Simulation summary

Calculations on a niobium substitutional on tungsten in B2 W0.5Mo0.5 (sublattice concentration 1/16) with r2SCAN+SOC (remark: doubtful) yield a substitutional energy of -0.50 eV. With PBEsol, we obtain for the dysprosium aluminate perovskite (001) surface (d_slab = 5.2 Å) a conduction band minimum below the vacuum level of 3.84 eV. With r2SCAN, we obtain for a neutral sulfur-site vacancy (site 1 of 2) in Zn6S5Se (P31m) (supercell of 36 atoms) a calculated width of the largest electronic gap close to EF of 2.415 eV and a calculated ε(lowest unoccupied) − ε(highest occupied) of 2.415 eV. With HSE06, we obtain for Sn3O4 (tritin tetroxide) (P21/c) a calculated width of the largest electronic gap close to EF of 2.485 eV and a calculated ε(lowest unoccupied) − ε(highest occupied) of 2.485 eV. In experiments on Sn3O4 (P21/c), the band gap is 2.46 eV (powder, nanostructure, UV-vis diffuse reflectance).